Calculated properties

GGA-PBE predicts that tetragonal V₂Os (#139) has a volume of 13.5 Å³ per atom. r²SCAN predicts that orthorhombic NbFeGa (#63) has a volume of 14.4 Å³ per atom. r²SCAN predicts that huntite-type LuAl₃(BO₃)₄ has a volume of 8.9 Å³ per atom. r2SCAN+D3 gives monoclinic MgF₂·4H₂O (#14) a volume of 8.3 Å³ per atom. r2SCAN+rVV10 predicts that Cs2AgH (R-3m) has a volume of 39.8 Å³ per atom. r2SCAN+U predicts that triclinic V₃O₇ (#2) has a volume of 11.5 Å³ per atom. GGA-PBE gives rhombohedral La₂Sc₂Pd₉Al₆ (#166) a volume of 17.7 Å³ per atom. r2SCAN+rVV10 gives β-GaO(OH) (#31) a volume of 7.8 Å³ per atom. In the lab, GaO(OH) (Pnma) shows a volume of 8.21 Å³/atom (303 K, diffraction). r²SCAN gives cubic MnRuAl₂ (#225) a volume of 13.6 Å³ per atom. r²SCAN gives trigonal CdTiTeO₆ (#149) a volume of 12.3 Å³ per atom. r2SCAN+rVV10 gives PbCdO3 (R-3) a volume of 13.8 Å³ per atom. GGA-PBE predicts that CdSb2O6 (P-31m) has a volume of 13.4 Å³ per atom. GGA-PBE gives tetragonal ZrVSi (#139) a volume of 16.4 Å³ per atom. Experimentally, ZrVSi (P4/nmm) has a volume of 16.41 Å³/atom (diffraction). GGA-PBE gives tetragonal LuOCl (#129) a volume of 19.7 Å³ per atom. r²SCAN predicts that monoclinic Cs₂AuICl₆ (#12) has a volume of 35.8 Å³ per atom. r2SCAN+U+rVV10 predicts that tetragonal Co₂O(SO₄) (#141) has a volume of 11.2 Å³ per atom. r²SCAN gives orthorhombic La₂YGe₆ (#65) a volume of 23.2 Å³ per atom. r²SCAN gives MnO (P21/c) a volume of 12.4 Å³ per atom. Experiment gives MnO (Fm-3m) a volume of 10.98 Å³/atom (diffraction). r²SCAN predicts that A-site-ordered perovskite YCu₃Mn₄O₁₂ has a volume of 9.5 Å³ per atom. Experiment gives YCu3Mn4O12 (Im-3) a volume of 9.54 Å³/atom (diffraction). r2SCAN+U+rVV10 predicts that tetragonal Ba₂MnSbO₆ (#139) has a volume of 13.3 Å³ per atom. GGA-PBE predicts that rhombohedral Al₆C₃N₂ (#166) has a volume of 11.4 Å³ per atom. When Al6C3N2 (R-3m) is measured, the volume is 11.08 Å³/atom (diffraction). r2SCANh predicts that Sr2HfTiO6 (I4/m) has a volume of 12.7 Å³ per atom. r2SCAN+D4 predicts that triclinic S₈O (#2) has a volume of 24.2 Å³ per atom. Experimentally, S8O (Pca21) has a volume of 23.66 Å³/atom (diffraction). GGA-PBE gives cubic ordered Cs₀.₅Li₀.₅Pb (#227) a volume of 40.8 Å³ per atom.